Computed values

Experiment gives O3SrTi (Pm-3m) a volume of 11.91 Å³/atom (diffraction). According to r²SCAN, O3SrTi (Imma) has a volume per atom of 12.0 Å³/atom.